crystal  symmetry  case  functional  remark  result  observed
monoclinic CuBaB2O5  C2  -  PBEsol  -  formation energy -2.23 eV per atom  -
ordoñezite (zinc antimonate)  -  -  rVV10  -  volume 12.0 Å³ per atom  volume = 11.19 Å³/atom (diffraction)
rock-salt strontium selenide  -  geometry: r2SCAN-rVV10  AFQMC, under hydrostatic pressure  in a supercell of 8 atoms, carried to the infinite crystal by the RPA  bulk modulus 46 GPa  bulk modulus = 45 GPa
A15 Nb3Al  Pm-3n  -  vdW-DF3-opt2  -  formation energy -0.17 eV per atom  formation enthalpy = -77 kJ/mol (powder, 298 K, Knudsen effusion vapour pressure)
mullite-type Mn2BiO5  -  crystal structure from r2SCAN with D4 dispersion  HSE06  on the structure from r²SCAN+D4  electronic permittivity 6.35  -
orthorhombic calcium silicon nitride  Pbca  -  revPBE  -  formation energy -1.05 eV per atom  -
orthorhombic nickel(II) sulfate  Cmcm  -  r2SCAN0  in its own antiferromagnetic order  net magnetic moment 0.00 μB per atom  -
monoclinic V4Ba2Te3O18  C2/c  -  PBE+D3  -  lattice constant a 20.065 Å; lattice constant b 5.591 Å; lattice constant c 14.755 Å; cell angle β 99.01 degrees  -